Mg2Cd4Se5S [P1], with the lattice vectors of Mg2Hg4Se5S / r²SCAN / directional harmonic mean hole mass ⟨1/mh*⟩⁻¹: 0.373 m_0
CrPt2Cd [P4/mmm], -1.2% uniaxial strain parallel to [110] / PBEsol+DMFT / largest lasting magnetic moment of any d shell in the paramagnetic regime: 3.420 Bohr magnetons / largest instantaneous d-electron local moment: 3.680 Bohr magnetons
RuNi2Si4 [R-3m] / r²SCAN / V/N: 13.3 Å³/atom
LaPt4Ag [F-43m] / HSE06 / heat of formation: -0.85 eV/atom
CoPd [Pmma], (001) plane strained biaxially by +3%, remaining dimensions unchanged / PBEsol+SOC / density of states within about 0.2 eV of the Fermi energy: 1.223 states/eV per atom / maximum local spin moment: 1.956 Bohr magnetons / magnitude of the largest atomic orbital magnetic moment: 0.101 Bohr magnetons; vs measured: unstrained CoPd (alloy, Fm-3m): ordered moment = 2 μB (for Co, neutron diffuse scattering)
Cu2ZnSnS4 [Pm] / r²SCAN / energy relative to the Pmn21 ordering: 42.77 meV atom⁻¹
FeCu4S5 [I-4] / MACE-MPA-0 (machine-learned potential) / V/N: 17.9 Å³/atom
C8H4N2Se2 [P21/c] / HSE06+D3 / calculated energy band gap: 3.72 eV
Mo3Co3Ni2 [Pmm2] / r²SCAN (remark: doubtful) / isotropic shear modulus μ (Hill approximation): 88.05 GPa / Young's modulus (Voigt–Reuss–Hill average): 234.7 GPa / isotropic Poisson ratio (VRH): 0.333 / speed of sound (longitudinal, polycrystalline): 6.057 km s⁻¹ / transverse elastic wave velocity in the polycrystal: 3.034 km s⁻¹ / Debye characteristic temperature from elastic data: 435.1 K
Mg2Y3 [P4/mmm] / LDA (remark: doubtful) / n at 193 nm: 1.190
W2Cr3N5 [P-6m2] / LDA (remark: doubtful: it includes the strain energy of another functional's geometry) / heat of formation: -0.96 eV/atom
HfC12 [Fm-3m], on the lattice of HfB12 / WC+SOC / density of states within about 0.4 eV of the Fermi energy: 0.453 states/eV per atom
SrFe2O6 [P63/mcm] / r2SCAN+SOC (remark: not the ground state) / magnetic moment: 0.67 μB/atom
YLuCr2O8 [I-4m2], no spin / WC / density of states within about 0.4 eV of the Fermi energy: 0.767 states/eV per atom
Y2AgCd [P4/mmm], +2.4% isotropic strain within the (001) plane / mBEEF (remark: doubtful) / elastic strain energy: 9.423 meV atom⁻¹
In2PAs [P-4m2] / CHGNet 0.3.0 (machine-learned potential) / V/N: 28.0 Å³/atom